Calculated properties

O8ScTa2V [P2], biaxially strained by +3% in the (001) plane, cell otherwise fixed by DFT-HSE06 → calculated band gap 3.02 eV
UNi2Sn [Fm-3m] by DFT (LDA) → bulk modulus 175 GPa
Pd6Si [P4/mmm], on the lattice of Au6Si by PET-OMat-S (machine-learned potential) → shear modulus (Hill average) 22.97 GPa, Young's modulus (Hill average) 61.28 GPa, elastic constant C11 87.95 GPa, elastic constant C12 52.13 GPa, elastic constant C13 46.92 GPa, elastic constant C33 86.80 GPa
CrIr4V3Zr8 [Pm-3m] by PET-OMat-S (machine-learned potential) → shear modulus (Hill average) 55.64 GPa, Young's modulus (Hill average) 150.6 GPa, elastic constant C11 249.4 GPa, elastic constant C12 132.3 GPa, elastic constant C44 53.78 GPa, Poisson's ratio (Hill average) 0.353
HgCdSeTe [Fmm2] by DFT-r2SCAN → volume 32.2 Å³/atom
BaPbHfNbO6 [P4/nmm] by PBEsol+DMFT → largest lasting moment of a d shell in the paramagnet 0.404 μB, largest instantaneous moment of a d shell 1.480 μB, mass enhancement of the quasiparticles 1.409
K5P2Rb [P3m1] by r²SCAN-L → mean electron effective mass 0.16 m_e
AlO3Sb [Cm] by OFR2 → hole mass (harmonic mean over directions) 0.956 m_e
Pt [R-3m] by DFT-HSE06 → calculated band gap 0.00 eV; vs measured: Pt (Fm-3m): band gap = 0 eV (a metal, no gap)
ZnS [P63mc], at 10 GPa by DFT-PBEsol → mean electron effective mass 0.19 m_e; vs measured: ZnS (phase not stated) at ambient pressure: electron mass = 0.28 m_e (at Γ)
AlIr6Zr [P4/mmm] by r²SCAN+SOC → volume 14.8 Å³/atom
AlAsGaP [Pmm2], -2% equibiaxial strain in (001) by GW (G₀W₀@r²SCAN) → calculated band gap 1.78 eV
NaLuTe2 [P63/mmc] by MACE-MPA-0 (machine-learned potential) → bulk modulus 27 GPa
Na2PRb [Pmmn] by DFT-r2SCAN → formation energy -0.41 eV/atom
AuCeGe [P63mc], -0.8% equibiaxial strain in (11-20) by DFT-r2SCAN → spin polarisation near the Fermi level 96.33 %, largest spin moment on one atom 0.757 μB; vs measured: unstrained AuCeGe (P63mc): ordered moment = 1.1 μB (for Ce, neutron powder diffraction)
NbIrCuAl [P42/mmc] by PET-OMat-S (machine-learned potential) → volume 15.0 Å³/atom